SrIrGe3 [No. 107]
functional: r2SCAN
enthalpy of formation: -0.58 eV/atom

SrHgO2 [No. 194]
functional: HSEsol
magnetic moment: 0.00 μ_B/atom

Hg3Se2Br2 [No. 199]
functional: HSE06
theoretical energy gap: 2.63 eV
measured: Hg3Se2Br2 (C2/m): band gap 2.22 eV (direct)

La2Pt [No. 62]
functional: r2SCAN
theoretical energy gap: 0.00 eV

full-Heusler Mn2TiSi
functional: r2SCAN
theoretical energy gap: 0.00 eV

Tl3SeF [R3c]
functional: r2SCAN
crystal density: 8.24 g/cc
cohesive energy Ec: 2.88 eV/atom

CaGe2Cl4 [No. 164]
functional: DD-r2SCANH with spin-orbit coupling
Eg^dir − Eg (DD-r2SCANH): 0.00 eV

Li2ZnSiSe4 [I-4]
functional: HSEsol
magnetic moment: 0.00 μ_B/atom

SrCdBi [No. 187]
functional: r2SCAN
enthalpy of formation: -0.54 eV/atom

AgAlP2Se6 [C2]
functional: HSEsol
magnetic moment: 0.00 μ_B/atom

BaFe4O7 [No. 163]
functional: r2SCAN+U
mean atomic volume: 13.3 Å^3/atom
measured: BaFe4O7 (P63/m): volume 13.27 Å³/atom (diffraction)

CaLu2O4 [No. 227], gap: HSE06, wavelength: 589, thickness: 500
functional: r2SCAN
theoretical EP at the smallest direct gap: 5.07 eV

KBe2H5 [No. 183]
functional: PBEsol, harmonic
minimum PBEsol ω_opt at Γ (< 0 if imaginary): 140 cm-1
ω_max(Γ) (PBEsol, no NAC): 1869 cm-1
min ωph(q) over cell-doubling q (PBEsol, < 0 if imaginary): 77 cm-1
PBEsol minimum phonon frequency ω_min (negative if imaginary, otherwise set to 0): 0 cm-1
maximum lattice vibrational frequency at the PBEsol level: 1918 cm-1
average phonon frequency (PBEsol): 817 cm-1

SrCdSiS4 [No. 82]
functional: r2SCAN
crystal density: 3.52 g/cc
decomposition energy (negative if stable): 16 meV/atom
cohesive energy Ec: 4.06 eV/atom
measured: SrCdSiS4 (orthorhombic): density 3.559 g/cm³ (single crystal, calculated from X-ray cell)

LuZn3 [No. 63]
functional: r2SCAN
mean atomic volume: 17.5 Å^3/atom

CePd6Sb [No. 225]
functional: r2SCAN
enthalpy of formation: -0.57 eV/atom